Compound & Space group & System & Functional & V/N [Å³/atom] & measured \\
\hline
AgIn$_{2}$Sr & P4/mmm, #123 & [100] axis strained uniaxially by -1.5% & GGA-PBE & 27 & - \\
GeSb & P63/mmc & - & DFT-LDA & 23 & - \\
GaIn$_{2}$Sb$_{3}$ & P3m1, #156 & - & WC & 32 & - \\
HfN$_{3}$TiV & P3m1, #156 & - & GGA-PBEsol & 10 & - \\
Ti3C2Si & P63/mmc & - & PET-MAD-S 1.6 (machine-learned potential) & 12 & volume = 12.06 Å³/atom (diffraction) \\
Hf$_{3}$S$_{3}$Sb$_{2}$ & P$\bar{6}$2m, #189 & - & MACE-MPA-0 (machine-learned potential) & 22 & - \\
Si2GeSn & R3m & -1.5% biaxial strain in the (10-10) plane & PET-MAD-S 1.6 (machine-learned potential) & 24 & - \\
As$_{3}$Ca$_{6}$P & R$\bar{3}$m, #166 & - & GGA-PBEsol & 31 & - \\
As$_{2}$Ba$_{2}$LiNa & P$\bar{6}$2m, #189 & (10$\bar{1}$0) plane strained biaxially by +1.5% & CHGNet 0.3.0 (machine-learned potential) & 29 & - \\
CCa$_{2}$LaP & P4mm, #99 & (001) plane strained biaxially by -1.5% & PET-OMAD-S (machine-learned potential) & 24 & - \\
CdFNZn & P3m1, #156 & under an applied pressure of 5 GPa & CHGNet 0.3.0 (machine-learned potential) & 14 & - \\
cubic CdS & F$\bar{4}$3m, #216 & under an applied pressure of 2 GPa & PET-MAD-S 1.6 (machine-learned potential) & 25 & CdS (F-43m) at ambient pressure: volume = 24.81 Å³/atom (diffraction) \\